GaMg2Rh5Si2 in P4/mbm
functional: DFT (r2SCAN)
principal EFG component Vzz at the Mg site: 0.92 ×10²¹ V/m²
η of the EFG at Mg: 0.75
size of the Mg NMR quadrupolar coupling CQ: 4.42 MHz
frequency of the uppermost Mg NQR line: 1.22 MHz
principal EFG component Vzz at the Ga site: 3.42 ×10²¹ V/m²
η of the EFG at Ga: 0.00

KAg2GaF6 in P21/c
functional: DFT (r2SCAN)
principal EFG component Vzz at the K site: -2.56 ×10²¹ V/m²
η of the EFG at K: 0.48
size of the K NMR quadrupolar coupling CQ: 3.73 MHz
frequency of the uppermost K NQR line: 1.94 MHz
principal EFG component Vzz at the Ag site: -4.64 ×10²¹ V/m²
η of the EFG at Ag: 0.79

Al6GaTi2 in C2/m
functional: DFT (r2SCAN)
principal EFG component Vzz at the Ti site: -2.31 ×10²¹ V/m²
η of the EFG at Ti: 0.55
size of the Ti NMR quadrupolar coupling CQ: 13.8 MHz
frequency of the uppermost Ti NQR line: 2.86 MHz
principal EFG component Vzz at the Ga site: 9.71 ×10²¹ V/m²
η of the EFG at Ga: 0.11

Nb3Ni6Ta4 in R-3m
functional: DFT (r2SCAN)
principal EFG component Vzz at the Ni site: 0.83 ×10²¹ V/m²
η of the EFG at Ni: 0.48
size of the Ni NMR quadrupolar coupling CQ: 3.23 MHz
frequency of the uppermost Ni NQR line: 1.68 MHz

Sr2ScSbO6 in P21/c
functional: DFT (r2SCAN)
principal EFG component Vzz at the Sr site: -3.76 ×10²¹ V/m²
η of the EFG at Sr: 0.49
size of the Sr NMR quadrupolar coupling CQ: 27.8 MHz
frequency of the uppermost Sr NQR line: 4.53 MHz
principal EFG component Vzz at the Sc site: 0.27 ×10²¹ V/m²
η of the EFG at Sc: 0.79

Co3MnTi2 in Cmmm
functional: DFT (r2SCAN)
principal EFG component Vzz at the Ti site: 0.17 ×10²¹ V/m²
η of the EFG at Ti: 0.60
size of the Ti NMR quadrupolar coupling CQ: 0.994 MHz
frequency of the uppermost Ti NQR line: 0.205 MHz
principal EFG component Vzz at the Mn site: 0.61 ×10²¹ V/m²
η of the EFG at Mn: 0.73

CaF in P4/nmm
functional: r2SCAN+rVV10
principal EFG component Vzz at the Ca site: -1.69 ×10²¹ V/m²
η of the EFG at Ca: 0.00
size of the Ca NMR quadrupolar coupling CQ: 1.67 MHz
frequency of the uppermost Ca NQR line: 0.358 MHz
principal EFG component Vzz at the F site: 0.74 ×10²¹ V/m²
η of the EFG at F: 0.00

Ca2NaO6Os in P2_1/c
functional: DFT (r2SCAN)
principal EFG component Vzz at the Na site: 0.89 ×10²¹ V/m²
η of the EFG at Na: 0.65
size of the Na NMR quadrupolar coupling CQ: 2.24 MHz
frequency of the uppermost Na NQR line: 1.20 MHz
principal EFG component Vzz at the Ca site: -2.62 ×10²¹ V/m²
η of the EFG at Ca: 0.92

AuScSe3Sr in Pnma
functional: DFT (r2SCAN)
principal EFG component Vzz at the Sr site: 2.83 ×10²¹ V/m²
η of the EFG at Sr: 0.20
size of the Sr NMR quadrupolar coupling CQ: 20.9 MHz
frequency of the uppermost Sr NQR line: 3.47 MHz
principal EFG component Vzz at the Sc site: -1.40 ×10²¹ V/m²
η of the EFG at Sc: 0.58

BaCoLu2O5 in Pnma
functional: r2SCAN+U
principal EFG component Vzz at the Ba site: 10.1 ×10²¹ V/m²
η of the EFG at Ba: 0.23
size of the Ba NMR quadrupolar coupling CQ: 57.8 MHz
frequency of the uppermost Ba NQR line: 29.1 MHz
principal EFG component Vzz at the Co site: 10.1 ×10²¹ V/m²
η of the EFG at Co: 0.53

Br9Cs3Mo2 in P6_3/mmc
functional: r2SCAN+U+rVV10
principal EFG component Vzz at the Mo site: -0.112 ×10²¹ V/m²
η of the EFG at Mo: 0.17
size of the Mo NMR quadrupolar coupling CQ: 0.060 MHz
frequency of the uppermost Mo NQR line: 0.018 MHz

TlNpTiCl6 in P-31c
functional: r2SCAN+U
principal EFG component Vzz at the Tl site: -3.67 ×10²¹ V/m²
η of the EFG at Tl: 0.21
principal EFG component Vzz at the Ti site: 4.37 ×10²¹ V/m²
η of the EFG at Ti: 0.01
size of the Ti NMR quadrupolar coupling CQ: 26.1 MHz
frequency of the uppermost Ti NQR line: 5.59 MHz

chromatite (calcium chromate(VI))
functional: DFT (r2SCAN)
principal EFG component Vzz at the Ca site: 0.98 ×10²¹ V/m²
η of the EFG at Ca: 0.00
size of the Ca NMR quadrupolar coupling CQ: 0.963 MHz
frequency of the uppermost Ca NQR line: 0.206 MHz
principal EFG component Vzz at the Cr site: -1.47 ×10²¹ V/m²
η of the EFG at Cr: 0.00
expt.: quadrupole coupling = 0.96 MHz (for Ca, for ⁴³Ca, by solid-state nuclear magnetic resonance, on a powder)

Li4NpO5 in I4/m
functional: r2SCAN+U
principal EFG component Vzz at the Li site: -0.064 ×10²¹ V/m²
η of the EFG at Li: 0.66
size of the Li NMR quadrupolar coupling CQ: 0.062 MHz
frequency of the uppermost Li NQR line: 0.033 MHz

Ca2GdO6Ru in Pc
functional: DFT (r2SCAN)
principal EFG component Vzz at the Gd site: -18.3 ×10²¹ V/m²
η of the EFG at Gd: 0.80
size of the Gd NMR quadrupolar coupling CQ: 563 MHz
frequency of the uppermost Gd NQR line: 310 MHz
principal EFG component Vzz at the Ru site: -2.38 ×10²¹ V/m²
η of the EFG at Ru: 0.52

ErPtIn in P-62m
functional: DFT (r2SCAN)
principal EFG component Vzz at the In site: 4.38 ×10²¹ V/m²
η of the EFG at In: 0.77
size of the In NMR quadrupolar coupling CQ: 81.8 MHz
frequency of the uppermost In NQR line: 12.9 MHz